Computed values

3C-silicon carbide (F-43m) by PET-OMAD-S (machine-learned potential) => longitudinal wave velocity of the polycrystalline aggregate 11.74 km/s, transverse wave speed c_T in a polycrystalline solid 7.330 km/s, Debye temperature from elastic constants 1103 K [measured: longitudinal speed of sound 11.2 km/s (cubic), Debye temperature 1200 K (3C, 300 K); SiC (phase not stated): transverse speed of sound 7220 m/s (ceramic, sintered, high density plate, ultrasound)]
Ge4SnSiN8 (I-4) by PET-MAD-S 1.6 (machine-learned potential) => longitudinal wave velocity of the polycrystalline aggregate 7.732 km/s, transverse wave speed c_T in a polycrystalline solid 4.212 km/s, Debye temperature from elastic constants 618.4 K
cubic strontium stannate by PBEsol => longitudinal wave velocity of the polycrystalline aggregate 6.701 km/s, transverse wave speed c_T in a polycrystalline solid 3.874 km/s, Debye temperature from elastic constants 538.7 K
lithium zinc antimonide (F-43m) by r²SCAN => longitudinal wave velocity of the polycrystalline aggregate 4.195 km/s, transverse wave speed c_T in a polycrystalline solid 2.490 km/s, Debye temperature from elastic constants 296.4 K
AlGa2InSb4 (Cm) by SevenNet-l3i5+D3(BJ) (machine-learned potential) => longitudinal wave velocity of the polycrystalline aggregate 3.481 km/s, transverse wave speed c_T in a polycrystalline solid 1.725 km/s, Debye temperature from elastic constants 185.7 K
Na4MoWO8 (F-43m) by PBEsol => longitudinal wave velocity of the polycrystalline aggregate 4.660 km/s, transverse wave speed c_T in a polycrystalline solid 2.618 km/s, Debye temperature from elastic constants 364.7 K
zinc blende ZnS (F-43m) by PBEsol+D3 => longitudinal wave velocity of the polycrystalline aggregate 5.973 km/s, transverse wave speed c_T in a polycrystalline solid 3.030 km/s, Debye temperature from elastic constants 378.6 K [measured: longitudinal speed of sound 5.38 km/s (sphalerite), transverse speed of sound 2.78 km/s (from the shear modulus and density), Debye temperature 315 K (cubic, 300 K)]
In3AlGa2P5As (P1) by PET-OMAD-S (machine-learned potential) => longitudinal wave velocity of the polycrystalline aggregate 5.075 km/s, transverse wave speed c_T in a polycrystalline solid 2.765 km/s, Debye temperature from elastic constants 322.4 K
antiperovskite Ca3PbO (Pm-3m) by MACE-MPA-0 (machine-learned potential) => longitudinal wave velocity of the polycrystalline aggregate 4.706 km/s, transverse wave speed c_T in a polycrystalline solid 2.882 km/s, Debye temperature from elastic constants 330.1 K
L12 Ag3Au (Pm-3m) by r²SCAN => longitudinal wave velocity of the polycrystalline aggregate 3.529 km/s, transverse wave speed c_T in a polycrystalline solid 1.555 km/s, Debye temperature from elastic constants 202.0 K
Sc2AsPO8 (I-4m2) by optB88-vdW => longitudinal wave velocity of the polycrystalline aggregate 7.999 km/s, transverse wave speed c_T in a polycrystalline solid 4.275 km/s, Debye temperature from elastic constants 633.7 K
Al4AsP3 (P-43m) by LDA => longitudinal wave velocity of the polycrystalline aggregate 7.243 km/s, transverse wave speed c_T in a polycrystalline solid 4.063 km/s, Debye temperature from elastic constants 489.9 K